DFT results

magnesium germanium nitride (MgGeN2) (R3m, no. 160), +1% biaxial strain in the (0001) plane by DFT-LDA (remark: doubtful: the gap is so narrow that the bands may be crossed or inverted) => calculated smallest direct gap 0.030 eV [experiment: MgGeN2 (Pna21): band gap 4.28 eV (film, optical transmittance)]
MgZnSe2 (P3m1, no. 156) by r²SCAN => calculated smallest direct gap 2.243 eV
O3-lithium chromite by SCAN (remark: not the ground state) => largest spin moment on one atom 2.835 μB [experiment: ordered moment 2.68 μB (for Cr, neutron diffraction)]
Mg3InGaO6 (R3m, no. 160), -1.5% uniaxial strain along [0001] by GGA-PBEsol => volume 11.7 Å³ per atom
In2AlP3 (I-4m2), on the lattice of In2AlAs3 by GGA-PBEsol => elastic constant C33 74.43 GPa, elastic constant C44 42.22 GPa, Poisson's ratio (Hill average) 0.186, longitudinal speed of sound in a polycrystal 4.907 km/s, transverse speed of sound in a polycrystal 3.047 km/s, elastic Debye temperature 336.3 K
HfZr2TaMo2 (Imm2, no. 44), +1.5% biaxial strain in the (001) plane by GGA-PBEsol => lattice constant a 5.306 Å, lattice constant b 5.818 Å, lattice constant c 7.474 Å, density 10.56 g/cm³, mean distance to the nearest neighbour 2.807 Å, shortest distance from Zr to its first shell of neighbours 2.708 Å
Mg2LaTe3F (P-6m2, no. 187) by GGA-PBEsol => lowest optical phonon at the zone centre (negative if imaginary) 65.52 cm⁻¹, mean electronic relative permittivity 8.717
ScTi6Ta (P-6m2, no. 187) by GGA-PBEsol => volume 17.5 Å³ per atom
SnSi5 (P3m1, no. 156) by DFT-LDA => bulk modulus 83 GPa
MgCdS2 (R3m, no. 160), +3% biaxial strain in the (10-10) plane, other dimensions held by MACE-MPA-0 (machine-learned potential) => energy relative to the unstrained cell 15.64 meV/atom, mean in-plane stress, positive in tension 3.181 GPa
GeSi2O6 (C222), -1% uniaxial strain along [100] by GGA-PBE (remark: doubtful) => shortest distance from Ge to its first shell of neighbours 1.759 Å, longest distance from Ge to its first shell of neighbours 1.759 Å
double perovskite Sr2AlSbO6, at 15 GPa by HSE06@PBE => calculated smallest direct gap 4.622 eV
thulium nickel borocarbide (TmNi2B2C) (I4/mmm, no. 139), +1.5% shear strain between [001] and [100] by GGA-PBE => mean distance to the nearest neighbour 1.853 Å, shortest distance from Ni to its first shell of neighbours 2.082 Å, longest distance from Ni to its first shell of neighbours 2.091 Å
PtPdF8 (C2, no. 5) by GGA-PBE => volume 13.6 Å³ per atom
TaWSe4, two-dimensional crystal, +1.2% uniaxial strain along a shortest lattice vector by GGA-PBE => density of states within about 0.2 eV of the Fermi level 0.512 states/eV per atom, energy relative to the unstrained cell 1.378 meV/atom, uniaxial stress, positive in tension 1.156 N/m
Sc3InN4 (R-3m) by PBE0 => calculated band gap 2.42 eV
CdCoF4 (P4/mmm, no. 123) by LDA+U => net magnetic moment 0.00 μB per atom
HfSnPtSe6 (P3m1, no. 156), -1% uniaxial strain along [1-100] by r²SCAN (remark: doubtful: the gap is so narrow that the bands may be crossed or inverted) => calculated smallest direct gap 1.121 eV
strontium titanium trioxide (SrTiO3) (P4mm, no. 99), at 10 GPa by GGA-PBEsol (remark: without LO-TO splitting) => highest zone-center phonon frequency 593 cm⁻¹ [experiment: SrTiO3 (cubic perovskite, Pm-3m) at ambient pressure: highest zone-centre phonon 546.1 cm⁻¹ (single crystal, 300 K, FTIR reflectivity)]
zirconium disulphide (ZrS2), two-dimensional crystal, +2% biaxial strain in its plane by r²SCAN => ionization potential 6.93 eV
copper monoxide (CuO) (P42/mmc, no. 131) by DFT-LDA => density of states within about 0.2 eV of the Fermi level 0.552 states/eV per atom, mean Fermi velocity 3.016 10⁵ m/s
dimanganese arsenide (Mn2As) (P4/nmm, no. 129), spins alternating (110) planes by GGA-PBE => net magnetic moment 0.43 μB per atom
W2NbGeSi5 (I4mm, no. 107) by rSCAN => density of states within about 0.2 eV of the Fermi level 0.201 states/eV per atom
Pb2Si3C5 (P3m1) by GGA-PBE => density 6.838 g/cm³, mean distance to the nearest neighbour 1.986 Å, lattice constant a 3.351 Å, lattice constant c 13.96 Å, mean distance from the Pb site to its 4 nearest neighbours 2.198 Å
zirconium titanate (ZrTiO4) (P-4m2, no. 115), at 5 GPa by GGA-PBEsol (remark: doubtful) => hole mass (harmonic mean over directions) 1.512 m_e
hafnium zirconate (HfZrO4) (Pc, no. 7), +1.6% uniaxial strain along [010] by GGA-PBE => volume 11.5 Å³ per atom
K3TaO8 (I-42m, no. 121) by r²SCAN => calculated smallest direct gap 3.965 eV
In2Al2AsSb3 (Pmm2), -0.8% biaxial strain in the (100) plane by GGA-PBEsol => longest distance from In to its first shell of neighbours 2.786 Å, strain normal to the (100) plane 0.577 %
FeB2O4F (P1) by PBE+U => net magnetic moment 0.21 μB per atom
rock-salt stannous telluride by GGA-PBE => volume 32.8 Å³ per atom [experiment: volume 31.55 Å³/atom (diffraction)]
YbMn2Sb2 (P-3m1, no. 164), -1% biaxial strain in the (0001) plane by SevenNet-l3i5 (machine-learned potential) => volume 25.8 Å³ per atom [experiment: unstrained YbMn2Sb2 (P-3m1): volume 26.35 Å³/atom (diffraction)]
manganese germanium nitride (MnGeN2) (P3m1, no. 156) by GGA-PBE (remark: not the ground state) => mean Fermi velocity 2.545 10⁵ m/s, largest spin moment on one atom 2.382 μB [experiment: MnGeN2 (Pna21): ordered moment 3.5 μB (for Mn, 298 K)]